Simulation summary

PBE0+D3(BJ) run on wurtzite InAs (P63mc), (10-10) surface, 14.9 Å film finished: electron affinity = 3.86 eV [expt.: InAs (F-43m): electron affinity = 4.9 eV]
DFT-PBEsol run on CeHfO4 (P4/mmm) finished: static dielectric constant = 39.8
DFT-PBE run on (0001) D019 SnTi3 surface, 9.4 Å thin film finished: calculated band gap = 0.00 eV
DFT-PBE run on niobium subcarbide (Nb2C) (P-3m1), (10-10) slab, 10.9 Å thin film finished: mean distance to the nearest neighbour = 2.158 Å, distance between the film's outermost nuclei = 9.454 Å, shortest distance between two atoms = 2.100 Å